| Compound | Symmetry | System | Functional | Remark | Result | measured |
|---|---|---|---|---|---|---|
| RbIO3 | Pmn21 | - | r2SCAN meta-GGA | - | cell volume per atom 18.5 Å³/atom | RbIO3 (Pm-3m): volume = 18.47 Å³/atom (diffraction) |
| Mg-Sc-Zn compound MgSc2Zn | P4mm | - | r2SCAN meta-GGA | - | lattice parameter along the a axis 3.161 Å; lattice constant c 8.434 Å; mass density 3.540 g/cc; mean NN distance 2.933 Å | - |
| In2GaAlSb2As2 | P1 | - | rev-vdW-DF2 | - | ΔE_mix vs. I-4 In2GaAlAs4 and I-4 In2GaAlSb4 11.62 meV/atom | - |
| Ga5P2As3 | I-4m2 | - | r2SCAN+D3(BJ) | - | cell volume per atom 21.4 Å³/atom | - |
| In2AuAlSb2P2 | P1 | - | PET-OMat-S (machine-learned potential) | without LO-TO splitting | top zone-centre optical mode 428 1/cm | - |
| Cs3K2AuSb2 | R-3m | - | v2-sregTM | - | direction-averaged hole mass mh (harmonic mean) 0.983 m0 | - |
| Ca4SeTe3 | Cmmm | under uniaxial strain of +3% in the [010] direction, other dimensions fixed | r2SCAN meta-GGA | - | static k value 13.3 | - |
| Ni-Al compound Ni5Al3 | Cmmm | -1% (100) biaxial strain | DFT (PBEsol) | - | cell volume per atom 11.2 Å³/atom | - |